## ZrReSi in P-62m
the RPA on formation and cohesion (on r²SCAN's orbitals) results
remark: from hcp Zr
formation energy by the RPA: -0.78 eV per atom

## lithium chloride in P6$_3$/mmc
the RPA on formation and cohesion (on r²SCAN's orbitals) results
formation energy by the RPA: -2.08 eV per atom
cohesive energy by the RPA: 3.38 eV per atom
experiment: LiCl (Fm-3m): formation enthalpy = -409 kJ/mol, or -2.12 eV/atom (298 K, thermochemical tables), cohesive energy = 682 kJ/mol (heats of formation)

## YZrNi$_2$Si$_2$ in P-6m2
the RPA on formation and cohesion (on r²SCAN's orbitals) results
remark: from hcp Zr
formation energy by the RPA: -0.83 eV per atom

## dolomite (calcium magnesium dicarbonate)
the RPA on formation and cohesion (on r²SCAN's orbitals) results
formation energy by the RPA: -2.35 eV per atom
cohesive energy by the RPA: 5.53 eV per atom
experiment: formation enthalpy = -2315 kJ/mol, or -2.399 eV/atom (hexagonal)

## Sc2RhIr4AlB2 in P4/mbm
the RPA on formation and cohesion (on r²SCAN's orbitals) results
formation energy by the RPA: -0.96 eV per atom
cohesive energy by the RPA: 6.66 eV per atom

## Ta$_6$IrAu in Pm-3
the RPA on formation and cohesion (on r²SCAN's orbitals) results
formation energy by the RPA: -0.24 eV per atom
cohesive energy by the RPA: 7.61 eV per atom

## Ni$_5$Ga$_2$P in Pbam
the RPA on formation and cohesion (on r²SCAN's orbitals) results
formation energy by the RPA: -0.36 eV per atom
cohesive energy by the RPA: 4.12 eV per atom

## LiAlB$_4$C$_4$ in P6$_3$mc
the RPA on formation and cohesion (on r²SCAN's orbitals) results
formation energy by the RPA: -0.21 eV per atom
cohesive energy by the RPA: 5.75 eV per atom

## beryllium difluoride in I-42d
the RPA on formation and cohesion (on r²SCAN's orbitals) results
formation energy by the RPA: -3.47 eV per atom
cohesive energy by the RPA: 5.02 eV per atom
experiment: BeF2 (cristobalite): cohesive energy = 4.94 eV per atom; BeF2 (phase not stated): formation enthalpy = -1026.8 kJ/mol (298 K)

## FeCo$_2$Al$_8$ in Immm
the RPA on formation and cohesion (on r²SCAN's orbitals) results
remark: from ferromagnetic hcp Co
formation energy by the RPA: -0.30 eV per atom

## La$_2$SbSe in R-3m
the RPA on formation and cohesion (on r²SCAN's orbitals) results
formation energy by the RPA: -1.75 eV per atom

## Sc$_4$SiS$_3$ in I4/mmm
the RPA on formation and cohesion (on r²SCAN's orbitals) results
formation energy by the RPA: -1.75 eV per atom
cohesive energy by the RPA: 5.30 eV per atom

## Mn$_3$N in P6$_3$22
the RPA on formation and cohesion (on r²SCAN's orbitals) results
remark: from α-Mn
formation energy by the RPA: -0.24 eV per atom
experiment: Mn3N (phase not stated): formation enthalpy = -31.2 kcal/mol, or -0.338 eV/atom (298 K)

## BP$_3$O$_6$N$_2$ in C2
the RPA on formation and cohesion (on r²SCAN's orbitals) results
formation energy by the RPA: -1.79 eV per atom
cohesive energy by the RPA: 5.11 eV per atom

## Mn4N3 in I4/mmm
the RPA on formation and cohesion (on r²SCAN's orbitals) results
remark: from α-Mn
formation energy by the RPA: -0.39 eV per atom

## B$_2$O$_2$S in R32
the RPA on formation and cohesion (on r²SCAN's orbitals) results
formation energy by the RPA: -1.83 eV per atom
cohesive energy by the RPA: 5.59 eV per atom